{"compound": "ordered Mg0.5Zn0.5Ag", "space_group": "No. 225", "method": "DFT-PBEsol", "volume [Å³ per atom]": 16.2, "experimental value": "volume = 16.78 Å³/atom (diffraction)"}
{"compound": "SrAg3Ga2", "space_group": "No. 191", "method": "DFT-HSE06", "volume [Å³ per atom]": 21.4}
{"compound": "scandium tantalate (ScTaO4)", "space_group": "No. 141", "method": "PET-OMAD-S (machine-learned potential)", "volume [Å³ per atom]": 13.0}
{"compound": "ordered Zn0.75Cd0.25Se", "space_group": "No. 38", "method": "SevenNet-0 (machine-learned potential)", "volume [Å³ per atom]": 26.4}